Calculations on Ga2Al2Te3S3 (space group Cm, monoclinic) with r2SCAN+D3(BJ) yield a heat of formation of -0.72 eV atom⁻¹.
Calculations on HP3-SiS2 ((001)-plane biaxial strain: +0.8%) with hybrid DFT (HSE06) yield a computed band gap of 4.26 eV.
Calculations on BaSrAl2Ga2O8 (space group P-3, trigonal) ((0001)-plane biaxial strain: +1%) with DFT (PBEsol) yield a lowest optical phonon frequency at Γ (imaginary shown as negative) of 40.33 cm⁻¹, an average high-frequency dielectric constant of 3.324, an orientationally averaged refractive index in the long-wavelength limit of 1.823 and a birefringence Δn (n_e − n_o) of -0.057.
Calculations on CaBr2 (space group R-3m) with r2SCAN+D4 yield a volume per atom of 32.8 A^3/atom. When CaBr2 (Pnnm) is measured, the volume is 32.74 Å³/atom (diffraction).
With hybrid DFT (HSE06), we obtain for LaRh2B2O (space group I4/mmm, tetragonal) (under +4.5% shear between [110] and [001]) a lowest optical phonon frequency at Γ (imaginary shown as negative) of 114.1 cm⁻¹.
Calculations on B2AsP (space group P3m1, trigonal) (1/1 superlattice) with DFT (LDA) yield a computed band gap of 0.97 eV.
With DFT (r2SCAN), we obtain for Na2Li2PtO4 (space group C2/m) (remark: without LO-TO splitting) a top zone-centre optical mode of 601 cm⁻¹.
Calculations on MgCdO2 (space group R3m, rhombohedral) with SevenNet-0 (machine-learned potential) (remark: without LO-TO splitting) yield a top zone-centre optical mode of 512 cm⁻¹.